{"compound": "cubic perovskite sodium tantalum oxide", "system": "(001) in-plane biaxial strain of +3%", "method": "GGA-PBEsol", "remark": "doubtful", "reciprocal of the direction-averaged inverse hole effective mass [m₀]": 1.665}
{"compound": "ZrTiCo2Bi2", "space_group": "P-4m2", "method": "r2SCAN meta-GGA", "remark": "doubtful", "reciprocal of the direction-averaged inverse hole effective mass [m₀]": 1.106}
{"compound": "MoWSe2Te2", "space_group": "P-6m2, hexagonal", "system": "(0001) in-plane biaxial strain of -1.2%", "method": "r2SCAN+rVV10", "reciprocal of the direction-averaged inverse hole effective mass [m₀]": 0.650}
{"compound": "Zn5CdS6", "space_group": "P3m1, trigonal", "system": "pressure: 0.5 GPa", "method": "GLLB-SC", "reciprocal of the direction-averaged inverse hole effective mass [m₀]": 0.653}
{"compound": "Ga2InSc3N6", "space_group": "P3m1, trigonal", "method": "GGA-PBEsol", "reciprocal of the direction-averaged inverse hole effective mass [m₀]": 0.624, "isotropic shear modulus μ (Hill approximation) [GPa]": 112.2, "Hill Young's modulus E_H [GPa]": 285.9, "C11 [GPa]": 399.8, "C12 [GPa]": 136.2}
{"compound": "lanthanum lutetium oxide (LaLuO3)", "space_group": "P3m1, trigonal", "method": "r2SCAN meta-GGA", "reciprocal of the direction-averaged inverse hole effective mass [m₀]": 1.230, "C11 [GPa]": 221.7, "C12 [GPa]": 152.4, "C13 [GPa]": 90.94, "C33 [GPa]": 162.1}
{"compound": "smithsonite (ZnCO3)", "space_group": "R-3c", "method": "GGA-PBEsol", "reciprocal of the direction-averaged inverse hole effective mass [m₀]": 1.661}
{"compound": "SnO", "space_group": "Pmn21", "method": "rSCAN", "reciprocal of the direction-averaged inverse hole effective mass [m₀]": 0.861}
{"compound": "Al2BiLaO6", "space_group": "P42/mcm, tetragonal", "system": "(001) in-plane biaxial strain of -1%", "method": "GGA-PBEsol", "reciprocal of the direction-averaged inverse hole effective mass [m₀]": 0.732, "strain energy [meV/atom]": 2.578, "average in-plane stress (σ_xx + σ_yy)/2 (tensile > 0) [GPa]": -3.590}
{"compound": "Zn4MgSe3Te2", "space_group": "R3m, rhombohedral", "system": "in the MgCd4Se3Te2 lattice", "method": "SCAN", "reciprocal of the direction-averaged inverse hole effective mass [m₀]": 0.283}
{"compound": "SrAl2HfO6", "space_group": "R32", "method": "r2SCAN meta-GGA", "remark": "doubtful", "reciprocal of the direction-averaged inverse hole effective mass [m₀]": 1.929}
{"compound": "SnSSe", "space_group": "C2/m, monoclinic", "method": "r2SCAN+rVV10", "reciprocal of the direction-averaged inverse hole effective mass [m₀]": 0.489}
{"compound": "Cd4P6ICl", "space_group": "C2, monoclinic", "system": "(010) in-plane biaxial strain of -1.6%", "method": "GGA-PBE", "reciprocal of the direction-averaged inverse hole effective mass [m₀]": 0.483, "strain energy [meV/atom]": 3.083, "average in-plane stress (σ_xx + σ_yy)/2 (tensile > 0) [GPa]": -1.159}
{"compound": "brucite MgH2O2", "space_group": "P-3m1, trigonal", "experiment": "shear modulus 35.8 GPa (Brillouin elastic constants), C11 156.7 GPa (brucite, trigonal, single crystal, 300 K, Brillouin scattering), C12 44.4 GPa (brucite (CdI2-type, trigonal), single crystal, 300 K, Brillouin spectroscopy)", "method": "r2SCAN+rVV10", "reciprocal of the direction-averaged inverse hole effective mass [m₀]": 1.313, "isotropic shear modulus μ (Hill approximation) [GPa]": 48.19, "Hill Young's modulus E_H [GPa]": 115.7, "C11 [GPa]": 183.4, "C12 [GPa]": 51.85}
{"compound": "antimony sulfide iodide (SbSI)", "space_group": "Pnma, orthorhombic", "method": "PBE+D3(BJ)", "remark": "doubtful", "reciprocal of the direction-averaged inverse hole effective mass [m₀]": 0.589}
{"compound": "Mo4Se3Te5", "space_group": "Pm, monoclinic", "system": "(001) in-plane biaxial strain of -3%", "method": "PBE+D2", "remark": "doubtful", "reciprocal of the direction-averaged inverse hole effective mass [m₀]": 0.735}